Calculated properties

Within PBEsol, BaCdO2 (space group #62) is found to have an average volume per atom of 16.6 Å3/atom. Experimentally, it has a volume of 16.86 Å³/atom (diffraction). Within PBEsol, MnAu3 (space group #139) is found to have an average volume per atom of 16.3 Å3/atom. Mg4La2NiAu (space group Amm2) was studied in r2SCAN, where its average volume per atom equals 23.6 Å3/atom. Within SevenNet-0 (machine-learned potential), Ca4PtAu (space group #15) is found to have an average volume per atom of 29.6 Å3/atom. Within PET-OMat-S (machine-learned potential), CrAu8 (space group #139) is found to have an average volume per atom of 17.6 Å3/atom. Within optPBE-vdW, Y2Ru4BCP2 (space group #12) is found to have an average volume per atom of 15.1 Å3/atom. Within r2SCAN+rVV10+SOC, Rh5Cu (space group #123) is found to have an average volume per atom of 13.3 Å3/atom. Within r2SCAN, Al2SSe2 (space group #44) is found to have an average volume per atom of 24.4 Å3/atom. CoAgAl5 (space group Cm) was studied in MACE-MPA-0 (machine-learned potential), where its average volume per atom equals 15.3 Å3/atom. SmCoGe (space group #62) was studied in PBEsol, where its average volume per atom equals 17.1 Å3/atom. Within r2SCAN, KAuC2 (space group P4/mmm) is found to have an average volume per atom of 23.5 Å3/atom. Within r2SCAN, Ca3N2 (space group C2/m) is found to have an average volume per atom of 17.1 Å3/atom. Within PET-MAD-S 1.6 (machine-learned potential), Ir2Sn (space group #62) is found to have an average volume per atom of 16.0 Å3/atom. Within PBEsol, NpRh3 (space group #166) is found to have an average volume per atom of 15.5 Å3/atom. Experiment gives NpRh3 (Pm-3m) a volume of 16.41 Å³/atom (diffraction). Within r2SCAN, Zr6N5O (space group #12) is found to have an average volume per atom of 12.1 Å3/atom. Within r2SCAN, NaAlSe2 (space group #122) is found to have an average volume per atom of 26.2 Å3/atom. In experiments on NaAlSe2 (C2/c), the volume is 24.88 Å³/atom (diffraction).